First-principles data

hexagonal lanthanum(III) oxide (space group No. 164), -0.8% biaxial strain parallel to (0001); PBE (remark: without LO-TO splitting); top zone-centre optical mode: 436 cm⁻¹ [experiment: unstrained La2O3 (P-3m1): highest zone-centre phonon = 408 cm⁻¹ (single crystal, Raman spectroscopy)]
GeZrO4 (space group R-3m); SevenNet-0+D3(BJ) (machine-learned potential) (remark: without LO-TO splitting); top zone-centre optical mode: 628 cm⁻¹ [experiment: GeZrO4 (I41/a): highest zone-centre phonon = 802 cm⁻¹ (powder, Raman spectroscopy)]
CoPtNi6 (space group P4/mmm); MACE-MPA-0 (machine-learned potential) (remark: without LO-TO splitting); top zone-centre optical mode: 254 cm⁻¹
PbSi<sub>6</sub>Sn (space group No. 160); PBEsol (remark: without LO-TO splitting); top zone-centre optical mode: 438 cm⁻¹
InN<sub>3</sub>ScY (space group No. 156), +1.6% biaxial strain parallel to (10-10); PBEsol (remark: without LO-TO splitting); top zone-centre optical mode: 574 cm⁻¹
Hf2N (space group P42/mnm), +3.6% biaxial strain in the (001) plane, other dimensions held; PBEsol (remark: without LO-TO splitting); top zone-centre optical mode: 527 cm⁻¹
wurtzite MgO (space group P63mc); PBEsol (remark: without LO-TO splitting); top zone-centre optical mode: 526 cm⁻¹ [experiment: MgO (rocksalt, Fm-3m): highest zone-centre phonon = 396.5 cm⁻¹ (single crystal, 295 K, infrared reflectance)]
cubic perovskite potassium magnesium trifluoride (space group No. 221), +1% biaxial strain parallel to (110); SevenNet-l3i5+D3(BJ) (machine-learned potential) (remark: without LO-TO splitting); top zone-centre optical mode: 452 cm⁻¹ [experiment: unstrained KMgF3 (Pm-3m): highest zone-centre phonon = 456.7 cm⁻¹ (single crystal, infrared reflectivity at room temperature)]
GaAlBi2 (space group P-4m2); PBE+D3 (remark: without LO-TO splitting); top zone-centre optical mode: 279 cm⁻¹
ordered In<sub>0.5</sub>Ga<sub>0.5</sub>Sb (space group No. 156), ε<sub>biax</sub> = +2% in the (0001) plane, all other strains zero; WC (remark: without LO-TO splitting); top zone-centre optical mode: 197 cm⁻¹
C<sub>2</sub>GeSi<sub>2</sub> (space group No. 160); GFN1-xTB (tight binding) (remark: doubtful: it relaxed to a cell whose proportions differ from the given one's by over 8%; without LO-TO splitting); top zone-centre optical mode: 1171 cm⁻¹
Hf<sub>2</sub>O<sub>8</sub>SnZr (space group No. 25); MACE-MPA-0 (machine-learned potential) (remark: without LO-TO splitting); top zone-centre optical mode: 658 cm⁻¹
Pb<sub>3</sub>Si<sub>2</sub>Sn<sub>3</sub> (space group No. 156); PET-MAD-S 1.6 (machine-learned potential) (remark: without LO-TO splitting); top zone-centre optical mode: 424 cm⁻¹
cubic gallium(III) arsenide, uniaxial strain ε = -3% along [111]; bond-order (force field) (remark: without LO-TO splitting); top zone-centre optical mode: 311 cm⁻¹ [experiment: unstrained GaAs (F-43m): highest zone-centre phonon = 267.5 cm⁻¹ (zone-centre TO phonon)]
Cu<sub>2</sub>Ni (space group No. 139), +1.6% biaxial strain parallel to (001); LDA (remark: without LO-TO splitting); top zone-centre optical mode: 268 cm⁻¹
rock-salt scandium mononitride, -3% biaxial strain parallel to (001); BLYP (remark: without LO-TO splitting); top zone-centre optical mode: 349 cm⁻¹ [experiment: ScN (Fm-3m): highest zone-centre phonon = 340.7 cm⁻¹ (film, spectroscopic ellipsometry)]
Fe<sub>2</sub>RuZn (space group No. 225); SevenNet-l3i5 (machine-learned potential) (remark: without LO-TO splitting); top zone-centre optical mode: 187 cm⁻¹
HfNiSi (space group F-43m); rSCAN (remark: without LO-TO splitting); top zone-centre optical mode: 317 cm⁻¹
rock-salt NaBr (space group Fm-3m), -3.6% biaxial strain in the (001) plane; PBEsol (remark: without LO-TO splitting); top zone-centre optical mode: 180 cm⁻¹ [experiment: NaBr (Fm-3m): highest zone-centre phonon = 135 cm⁻¹ (film, far-infrared transmission)]
LuCo$_{4}$P$_{2}$ (space group P4$_{2}$/mnm, tetragonal); PBEsol (remark: without LO-TO splitting); top zone-centre optical mode: 408 cm⁻¹
ordered Ba0.5Ca0.5SnO3 (space group #99); rigid-ion Morse (force field) (remark: without LO-TO splitting); top zone-centre optical mode: 798 cm⁻¹
AgAl<sub>2</sub>Co<sub>2</sub>Ni (space group No. 115); SevenNet-0 (machine-learned potential) (remark: without LO-TO splitting); top zone-centre optical mode: 516 cm⁻¹
ordered ZrS<sub>1.75</sub>Se<sub>0.25</sub> (space group No. 160); PET-MAD-S 1.6 (machine-learned potential) (remark: without LO-TO splitting); top zone-centre optical mode: 325 cm⁻¹
ordered TiSi<sub>0.5</sub>Ge<sub>0.5</sub> (space group No. 12), ε<sub>biax</sub> = +2% in the (001) plane, all other strains zero; PBE (remark: without LO-TO splitting); top zone-centre optical mode: 308 cm⁻¹